Compound  Symmetry  Case  Functional  Remark  Result  experiment
GeBiSb₃Te₇  P3m1  -1.2% biaxial strain in the (0001) plane  rev-vdW-DF2  -  calculated bandgap 0.2 eV  -
Cu₂PF  P4̄m2  -  vdW-DF-cx  doubtful: it relaxed to a cell whose proportions differ from the given one's by over 8%  density of electronic states g(E) within roughly 0.2 eV on either side of the Fermi level 0.251 states/eV per atom; average Fermi velocity 6.466 10⁵ m/s; C11 81.05 GPa; C12 54.58 GPa; C13 93.52 GPa; C33 249.0 GPa  -
Ba₂SrZr₂Nb₂O₁₂  R3̄m  -  SevenNet-0+D3(BJ) (machine-learned potential)  -  mean atomic volume 15 Å³ per atom  -
KLaRu₂O₆  P4/mmm  -1% biaxial strain in the (100) plane  PBEsol  doubtful  magnetic moment per atom 0.0 μB/atom  -
Na₄TeO₅  P1̄  +2.4% biaxial strain in the (001) plane  MACE-MPA-0 (machine-learned potential)  -  mean atomic volume 13 Å³ per atom  unstrained Na4TeO5 (P-1): volume = 11.88 Å³/atom (diffraction)
Ir₂Se₃  Pbcn  +3% biaxial strain in the (001) plane  PBEsol  doubtful  strain energy Es 25.19 meV/atom  -
TaWCr₂P₄  Amm2  -  AM05  -  mean atomic volume 13 Å³ per atom  -
ramsdellite MnO₂  -  -  PBEsol  -  crystal density 4.921 g/cm3; average nearest-neighbor distance ⟨dNN⟩ 1.863 Å; cell length a 9.204 Å; lattice parameter b 2.833 Å; c 4.500 Å; ⟨dNN⟩ (O site, 3-fold coordination) 1.881 Å  density = 4.83 g/cm³ (ramsdellite, measured specific gravity), a = 9.264, b = 2.859, c = 4.513 Å (diffraction, on the paper's own axes)
SrCaRu2O6  Amm2  -  MACE-MPA-0 (machine-learned potential)  -  compression modulus 151 GPa  -
Ti₃Nb₂WN₆  Cmmm  -  PBE  -  density of electronic states g(E) within roughly 0.4 eV on either side of the Fermi level 0.490 states/eV per atom  -
Y2InGa3N6  P31m  -  HSE06@PBE  -  calculated bandgap 2.1 eV  -
ordered In₀.₅Ga₀.₅Se  -  freestanding sheet, +2.25% biaxial strain in its plane  PBE0@PBE  doubtful  ionisation energy 6.6 eV  -
CaH₂  P4/nmm  at 16 GPa  PBE+D3(BJ)  -  calculated bandgap 2.6 eV  -
half-Heusler TiPtGe  -  +1% biaxial strain in the (111) plane, other dimensions held  PBEsol  -  lowest ω_opt(Γ) (< 0 if imaginary) 189.8 1/cm  -
In2TeS  Fmmm  +2% biaxial strain in the (010) plane  PBEsol  -  mean atomic volume 29 Å³ per atom  -
LiBiTi₂O₆  P4/mmm  -  SevenNet-0 (machine-learned potential)  -  mean atomic volume 12 Å³ per atom  -